First-principles data

crystal  space group  case  method  remark  result  measured
zinc-blende ZnSe  F-43m  +1% uniaxial strain along [111]  GGA-PBE  -  elastic strain energy 0.787 meV/atom; uniaxial stress σ (positive in tension) 0.989 GPa  -
In$_3$ScO$_6$  R3  biaxial ε$_∥$ = +3%, (0001) plane  PBE0  -  calculated band gap E$_g$ 4.05 eV  -
ordered Sn$_{0.75}$Si$_{0.75}$Ge$_{0.5}$C  P3m1  uniaxially strained by +1% along [1$\bar{1}$00]  vdW-DF-cx  -  density of states N(E) averaged over approximately E$_F$ ± 0.4 eV 0.148 states/eV per atom  -
arsenic triselenide  -  2D form, uniaxially strained in-plane by +2.4%, normal to a shortest lattice vector, remaining dimensions unchanged  r²SCAN  -  E$_{vac}$ − E$_{VBM}$ 5.37 eV  -
ordered Sr$_{0.5}$Ba$_{0.5}$TiO$_3$  P4/mmm  -  GGA-PBE  -  enthalpy of formation -3.11 eV atom⁻¹  -
Nb3VO8  C222  -  LDA  doubtful: it includes the strain energy of another functional's geometry  enthalpy of formation -2.87 eV atom⁻¹  -
GaGe$_2$SbS$_5$  -  2D form, at the lattice parameters of ScGe$_2$SbS$_5$  r²SCAN  doubtful  E$_{vac}$ − E$_{VBM}$ 5.79 eV  -
NbKH$_3$  Pm$\bar{3}$m  biaxial ε$_∥$ = -1%, (111) plane  GGA-PBE  -  lowest optical-branch frequency at the BZ center (negative for an imaginary mode) 174.1 cm-1  -
hexagonal close-packed titanium  -  -  GGA-PBEsol  -  calculated density 4.766 g/cm3; avg. NN distance r$_{NN}$ 2.838 Å; a 2.898 Å; cell parameter along the c axis 4.585 Å; average distance from the Ti site to its 12 nearest neighbors 2.868 Å  density 4.507 g/cm³ (α, hcp), a = 2.95, c = 4.72 Å (α, hcp, phase stable below 880 C)
Sb$_2$STe$_2$  -  2D form, isotropic in-plane strain of +2.25%  PBE+D2  doubtful: the k-points may have missed a band edge, or a crossing of bands  EA 5.05 eV  -
Sn$_2$Ag$_3$Cu$_3$  P4mm  under 10 GPa  LAK  -  density of states N(E) averaged over approximately E$_F$ ± 0.2 eV 0.272 states/eV per atom  -
YAlO3  R-3c  +1.5% uniaxial strain along [0001]  GGA-PBEsol  -  cell volume per atom 10.1 Å3/atom  unstrained YAlO3 (P63/mmc): volume 12.34 Å³/atom (diffraction)
β-silicon nitride  -  -  GGA-PBEsol  -  calculated minimum direct band gap 4.354 eV  Si3N4 (Fd-3m): band gap 5.05 eV
Pb$_3$Ge$_2$Te$_5$  R$\bar{3}$m  biaxial ε$_∥$ = -2%, (10$\bar{1}$0) plane  GGA-PBEsol  -  a 4.417 Å; cell parameter along the c axis 53.35 Å; calculated density 7.914 g/cm3; avg. NN distance r$_{NN}$ 3.042 Å; d$_{min}$(Pb–first shell) 3.165 Å; maximum distance from Pb to its first-shell neighbors 3.192 Å  -
Ga2PC2  I4/mmm  -  GGA-PBEsol  -  cell volume per atom 11.4 Å3/atom  -
cubic ruthenium tetroxide  -  under 1 GPa  rev-vdW-DF2  -  effective mass of electrons 2.18 m₀  -
pyrite iron diselenide  -  -  GGA-PBEsol  -  calculated density 7.700 g/cm3; avg. NN distance r$_{NN}$ 2.358 Å; a 5.692 Å; average distance from the Se site to its 4 nearest neighbors 2.389 Å  density 7.34 g/cm³ (dzharkenite, pyrite type, from X-ray cell), a = 5.786 Å (pyrite, single crystal, FeSe2-x, x from 0 to 0.05, high-pressure synthesis)
Ni$_2$FeMn  I$\bar{4}$m2  -  MEAM (force field)  not the ground state  cell volume per atom 11.6 Å3/atom  -
SnZrS$_3$Se  P3m1  under uniaxial strain of +1.5% in the [1$\bar{1}$00] direction, other dimensions fixed  PBE+D3(BJ)  -  calculated band gap E$_g$ 0.40 eV  -
PbCdO$_2$  P4/mmm  -  GGA-PBE  -  calculated density 9.164 g/cm3; avg. NN distance r$_{NN}$ 2.512 Å; a 3.561 Å; cell parameter along the c axis 5.024 Å; average distance from the Pb site to its 6 nearest neighbors 2.516 Å  -
GeHf$_3$O$_8$  P2/m  -  optB88-vdW  -  calculated minimum direct band gap 2.412 eV  -
SnNbS$_3$Se  P3m1  -  r2SCAN+rVV10  -  density of states N(E) averaged over approximately E$_F$ ± 0.2 eV 0.381 states/eV per atom  -
PtSnS$_4$  P2/m  -  rev-vdW-DF2  -  cell volume per atom 20.9 Å3/atom  -
ordered In$_{0.5}$Al$_{0.5}$N  I4$_1$/amd  under 9 GPa  SCAN  -  calculated minimum direct band gap 2.795 eV  In0.5Al0.5N (alloy, wurtzite, P63mc): optical gap 2.56 eV (film, sputtered on sapphire, degenerate n-type 10^20-10^21 cm-3, Burstein-Moss shifted)